Computed values

r2SCAN+D3(BJ)-ATM+SOC gives gurimite (Ba$_{3}$V$_{2}$O$_{8}$) (-1.5% uniaxial strain along [1-100]) a mean atomic volume of 15.6 Å³/atom. Measurements on unstrained Ba3V2O8 (R-3m) find a volume of 15.70 Å³/atom (diffraction).

LDA predicts that Sr2FeO3 (space group Immm) has a mean atomic volume of 13.5 Å³/atom.

r²SCAN gives SnGeSi$_{4}$ (space group P3m1) a mean atomic volume of 22.8 Å³/atom.

PET-MAD-S 1.6+D3(BJ) (machine-learned potential) gives Hg$_{4}$Mg$_{3}$Se$_{2}$Te$_{5}$ (space group R3m) a mean atomic volume of 32.2 Å³/atom.

HSE gives In$_{4}$AlAsSb$_{4}$ (space group R3m) a mean atomic volume of 32.5 Å³/atom.

AM05 gives Rb$_{2}$CdGeS$_{4}$ (space group I-4) a mean atomic volume of 29.1 Å³/atom.

r²SCAN gives PtPb2 (space group Fm-3m) a mean atomic volume of 25.7 Å³/atom.

SG4 gives Ta$_{2}$MoGa (space group P4/mmm) a mean atomic volume of 16.3 Å³/atom.

sX-LDA predicts that H$_{4}$SnNI$_{3}$ (space group R3) has a mean atomic volume of 25.1 Å³/atom.

MACE-MPA-0+D3(BJ) (machine-learned potential) gives ferroelectric LiNbO$_{3}$ a mean atomic volume of 10.8 Å³/atom. In the lab, it shows a volume of 10.63 Å³/atom (293 K, diffraction).

r²SCAN gives Pd$_{2}$CuSn$_{4}$ (space group R-3m) (at 2 GPa) a mean atomic volume of 20.4 Å³/atom.

GGA-PBEsol predicts that BaSr$_{2}$CaSe$_{2}$S$_{2}$ (space group P2/m) has a mean atomic volume of 28.6 Å³/atom.